compound; space group; method; result; experimental value
MgSe4SnSr; Fdd2; r2SCAN+D4; "lattice constant a 21.842 Å; lattice constant b 21.972 Å; lattice constant c 13.438 Å"; a = 21.76, b = 21.858, c = 13.406 Å (293 K, diffraction, on the paper's own axes)
omeiite (As2Os); Pnnm; vdW-DF-cx; volume 16.9 Å³ per atom; volume 16.66 Å³/atom (298 K, diffraction)
TiAu2; I4/mmm; PBEsol; formation energy -0.48 eV per atom; -
cubic Cl3CsPb; Pm-3m; PBEsol; volume 35.5 Å³ per atom; volume 35.22 Å³/atom (diffraction)